Simulation summary

- LiRhAl2 (space group Fm-3m), on the lattice of LiRhGa2: vdW-DF-cx density of states within about 0.2 eV of the Fermi level 0.372 states/eV per atom, mean Fermi velocity 8.115 10⁵ m/s
- molybdenum monophosphide (space group P6̄m2), +1.5% uniaxial deformation along [11̄00], cell otherwise fixed: PBEsol density of states within about 0.2 eV of the Fermi level 0.401 states/eV per atom, mean Fermi velocity 6.076 10⁵ m/s, Drude plasma energy (mean over directions) 5.478 eV, resistivity times mean free path, ρλ (mean over directions) 10.98 10⁻¹⁶ Ω m², energy relative to the unstrained cell 3.587 meV/atom, uniaxial stress, positive in tension 5.278 GPa
- AgAl₃ (space group P4/mmm): PBEsol density of states within about 0.2 eV of the Fermi level 0.344 states/eV per atom, shear modulus (Hill average) 41.21 GPa, Young's modulus (Hill average) 107.7 GPa, elastic constant C11 154.8 GPa, elastic constant C12 66.84 GPa, elastic constant C13 56.46 GPa
- WRuN (space group R3m): PBEsol density of states within about 0.2 eV of the Fermi level 0.481 states/eV per atom, mean Fermi velocity 3.496 10⁵ m/s, Drude plasma energy (mean over directions) 3.908 eV, Drude plasma energy (in the basal plane) 4.326 eV, Drude plasma energy (along c) 2.898 eV, resistivity times mean free path, ρλ (mean over directions) 12.46 10⁻¹⁶ Ω m²
- NiSi2 (space group Fm-3m): PBEsol density of states within about 0.2 eV of the Fermi level 0.297 states/eV per atom, mean Fermi velocity 6.591 10⁵ m/s, Drude plasma energy (mean over directions) 5.541 eV, resistivity times mean free path, ρλ (mean over directions) 12.83 10⁻¹⁶ Ω m² [measured: plasma energy = 4.6 eV (Drude fit to optical constants)]
- MoRu₂Al (space group Fm3̄m): r2SCAN density of states within about 0.2 eV of the Fermi level 1.145 states/eV per atom, mean Fermi velocity 2.306 10⁵ m/s
- metallic silver, +4.5% shear deformation between [110] and [001]: AM05 density of states within about 0.2 eV of the Fermi level 0.260 states/eV per atom, mean Fermi velocity 14.16 10⁵ m/s, Drude plasma energy (mean over directions) 9.213 eV, resistivity times mean free path, ρλ (mean over directions) 8.360 10⁻¹⁶ Ω m², shear stress 1.873 GPa [measured: unstrained Ag (Fm-3m): plasma energy = 9.2 eV (Drude fit with constant interband permittivity)]
- TaMo (space group Pm-3m): PBEsol density of states within about 0.2 eV of the Fermi level 0.581 states/eV per atom, mean Fermi velocity 8.092 10⁵ m/s, shear modulus (Hill average) 89.02 GPa, Young's modulus (Hill average) 238.6 GPa, elastic constant C11 411.9 GPa, elastic constant C12 167.2 GPa
- NbAl (space group I4₁/amd): r2SCAN density of states within about 0.2 eV of the Fermi level 0.503 states/eV per atom, mean Fermi velocity 4.782 10⁵ m/s
- gray tin (elemental tin), under 4 GPa pressure: LDA density of states within about 0.2 eV of the Fermi level 0.026 states/eV per atom
- Ni₂AgSn (space group Fm3̄m): r2SCAN density of states within about 0.2 eV of the Fermi level 0.531 states/eV per atom, mean Fermi velocity 6.581 10⁵ m/s
- beta-lithium aluminide (space group Fd3̄m), under 15 GPa pressure: PBEsol (remark: doubtful) density of states within about 0.2 eV of the Fermi level 0.158 states/eV per atom
- CoGa (space group Pm3̄m), in the RuGa lattice: LDA density of states within about 0.2 eV of the Fermi level 0.723 states/eV per atom, mean Fermi velocity 2.344 10⁵ m/s, largest spin moment on one atom 0.001 μB
- TaMoCO (space group P3m1): r2SCAN density of states within about 0.2 eV of the Fermi level 0.503 states/eV per atom, mean Fermi velocity 3.836 10⁵ m/s
- zirconium monotelluride (space group P6̄m2), +1.2% strain applied along the [0001] axis: r2SCAN (remark: doubtful) density of states within about 0.2 eV of the Fermi level 0.141 states/eV per atom
- TaAs (space group P-62m): PBE density of states within about 0.2 eV of the Fermi level 0.371 states/eV per atom